Computed values

HSE06 run on GeSi2 (P-3m1) finished: theoretical energy gap = 1.11 eV
HSE06 run on Cs2Na2SeTe (P4mm) finished: theoretical energy gap = 2.82 eV
BEEF-vdW run on LuHI (R-3m) finished: theoretical energy gap = 0.00 eV
HSE06 run on AuAlSe2 (P-4m2) finished: theoretical energy gap = 0.70 eV
HSE06 run on Zr3Cu4Si2 (P-62m) finished: theoretical energy gap = 0.00 eV
DSH run on BaZnPH (P3m1) finished: theoretical energy gap = 2.25 eV
HSE06 run on TaRuN2 (P321) finished: theoretical energy gap = 0.00 eV
HSE06 run on strontium disulfide (I4/mcm) finished: theoretical energy gap = 2.38 eV [measured: SrS2 (C2/c): band gap = 2.47 eV (nanostructure, diffuse reflectance)]
rev-vdW-DF2 run on Sn7Se5Te2 (R-3m) finished: theoretical energy gap = 0.00 eV
PBEsol run on V4GaC2As (P-6m2) finished: theoretical energy gap = 0.00 eV
HISS run on LuScSe2 (R-3m) finished: theoretical energy gap = 0.00 eV
evGW0@r²SCAN run on SnGeSTe (R3m), (0001) plane strained biaxially by +1.6% (remark: doubtful: the gap is so narrow that the bands may be crossed or inverted) finished: theoretical energy gap = 0.04 eV